Simulation summary

compound & space group & functional & B$_{0}$ [GPa] & measured \\
\hline
InFe$_{15}$CaSi$_{15}$O$_{48}$ & P1, No. 1 & r²SCAN+U & 90 & - \\
ZrGeTe & P4/nmm & r²SCAN+rVV10 & 51 & - \\
BiIrSb & P2$_{1}$/c, No. 14 & r²SCAN+rVV10 & 120 & - \\
CaSrBaH$_{4}$Cl$_{2}$ & P4/nmm, No. 129 & DFT (r2SCAN) & 40 & - \\
GdCuHg6Zn8Se8S8 & Cm, monoclinic & r²SCAN+rVV10 & 64 & - \\
Ca$_{2}$Na$_{3}$SbO$_{6}$ & Fddd, No. 70 & DFT (r2SCAN) & 88 & - \\
AgAl5S8 & R-3m & r²SCAN+rVV10 & 93 & - \\
D03 Ta3W & Fm-3m & DFT (r2SCAN) & 229 & - \\
CsNdIr4Si4 & P4/mmm & DFT (r2SCAN) & 76 & - \\
SnCd$_{2}$GeP$_{4}$ & I$\bar{4}$, No. 82 & DFT (r2SCAN) & 69 & - \\
Pd$_{10}$Ni$_{8}$Ti$_{4}$ScLu & P4/mmm, No. 123 & DFT (r2SCAN) & 185 & - \\
Li2In & P6/mmm & DFT (r2SCAN) & 31 & - \\
Zr$_{21}$Si$_{6}$C$_{6}$N$_{22}$ & P$\bar{3}$m1, No. 164 & DFT (r2SCAN) & 250 & - \\
Zr$_{6}$Hf$_{3}$In$_{6}$N$_{13}$ & P2/m, No. 10 & DFT-PBEsol & 129 & - \\
LaBaF$_{5}$ & C2/c, No. 15 & r²SCAN+U & 65 & - \\
CaMgTeSe & R3m & r²SCAN+rVV10 & 52 & - \\
KGdHfO4 & P-421m & DFT (r2SCAN) & 97 & - \\
FeCrO(PO4) & Pnma & r²SCAN+U & 156 & - \\
Ag2CdGeSe4 & Pmn21 & r²SCAN+rVV10 & 52 & - \\
TaNiLaCaO$_{6}$ & Pc, No. 7 & r²SCAN+U & 165 & - \\
Ga$_{6}$Ge$_{2}$BiAs$_{3}$ & Cm, No. 8 & DFT (r2SCAN) & 60 & - \\
(CH4)(S8)2 & P-4 & r²SCAN+rVV10 & 9 & - \\
TlTa$_{4}$Hf$_{16}$C$_{16}$Sb$_{8}$ & C2/m, No. 12 & r²SCAN+rVV10 & 77 & - \\
BeGa2Te4 & I-4 & r²SCAN+rVV10 & 41 & - \\
Cu$_{21}$Mn$_{3}$Si$_{3}$O$_{32}$P$_{5}$ & P1, No. 1 & DFT (r2SCAN) & 71 & - \\
Ba$_{3}$RaO$_{4}$ & Pm$\bar{3}$m, No. 221 & DFT (r2SCAN) & 73 & - \\
Mn$_{2}$O$_{3}$ & Pbcn, No. 60 & DFT (r2SCAN) & 189 & Mn2O3 (Ia-3): bulk modulus = 169.1 GPa (powder, synchrotron X-ray diffraction in a diamond anvil cell) \\
Ni$_{4}$SmLa$_{3}$ & P3m1, No. 156 & DFT (r2SCAN) & 41 & - \\
Nb$_{3}$K$_{2}$O$_{6}$ & P6$_{3}$/mcm, No. 193 & DFT (r2SCAN) & 126 & - \\
CaY$_{4}$AgSiBi & Fmmm, No. 69 & DFT-PBEsol & 61 & - \\
SnCu$_{3}$ & P6$_{3}$/mmc, No. 194 & r²SCAN+rVV10 & 132 & SnCu3 (Pmmn): bulk modulus = 113.8 GPa (ultrasonic pulse-echo) \\
TiSc$_{2}$O$_{5}$ & P2$_{1}$/c, No. 14 & DFT (r2SCAN) & 168 & - \\